First-principles data

Compound  Symmetry  System  Theory  Remark  CBM effective mass [m_e]  lab value
scandium yttrium aluminum nitride (ScYAlN₃)  P3m1  -  optB88-vdW  -  0.30  -
Cu2InAlO4  C2/m  -  DFT (r2SCAN)  -  0.54  -
Mg2SSe  P4/mmm  +1.5% uniaxial strain along [110]  DFT (r2SCAN)  -  0.32  -
scandium lutetium aluminum oxide (Sc₂LuAlO₆)  R3  -  DFT (PBE)  -  2.03  -
sodium platinum oxide (Na₂PtO₂)  Immm  (001)-plane biaxial strain: +2.4%  DFT (PBE)  -  0.93  -
tungsten molybdenum sulfide (W₃MoS₈)  P-6m2  -  GFN1-xTB (tight binding)  doubtful: it relaxed to a cell whose proportions differ from the given one's by over 8%  0.89  -
indium gallium selenide (In₅GaSe₆)  -  two-dimensional (2D) nanosheet, ε_biax = -0.75% in plane  DFT (PBEsol)  -  0.17  -
RbNiCl3  P63/mmc  -  DFT (r2SCAN)  doubtful  5.19  -
GeO₄Si  C2  +2.4% (001) biaxial strain, out-of-plane dimension fixed  DFT-LDA  -  1.07  -
aluminum phosphide (AlP)  R-3m  -  DFT-LDA  -  0.21  -
γ-MgH2  Pbcn  -1% biaxial strain in the (001) plane  DFT (PBE)  -  0.52  -
GeHf₂O₆  C222  -  DFT (PBE)  -  0.64  -
GeIn₂O₇Si  Cm  -  mBJ  -  0.40  -
In4GaAlN6  Cm  -  DFT (PBEsol)  -  0.08  -
2H-Se₂W  -  (0001)-plane biaxial strain: -2%  GFN1-xTB (tight binding)  -  0.46  -
beta-Ge3N4  P63/m  -  DFT (PBEsol)  -  0.25  -
S₃Te₂Zn₅  C2  +3% [010] uniaxial strain, lateral dimensions fixed  DFT (PBEsol)  -  0.12  -
potassium scandium hafnium oxide (KScHf₂O₆)  Amm2  at the lattice parameters of KScTi₂O₆  TPSS  doubtful  2.01  -
Ge₂SSe  Pmn2₁  (010)-plane biaxial strain: +1.5%  rev-vdW-DF2  doubtful  0.27  -
MgCd2ZnS4  P3m1  -0.8% uniaxial strain along [11-20]  DFT-LDA  -  0.15  -
BaHfO₆SrTi  F-43m  -  PW91  -  0.64  -
strontium titanium oxide (SrTiO₃)  P6₃/mmc  (0001)-plane biaxial strain: +1.2%  DFT (PBE)  -  0.63  SrTiO3 (Pm-3m): electron mass = 1.8 mₑ (roughly, a density-of-states mass, at light doping, below 9 K, from the electronic specific heat, on Nb-doped single crystals)
ScGe2SbS5  P3m1  -  DFT-LDA  doubtful  0.74  -
gallium aluminum selenide (Ga₅Al₃Se₈)  P3m1  (0001)-plane biaxial strain: -1%  r²SCAN+D3(BJ)  -  0.59  -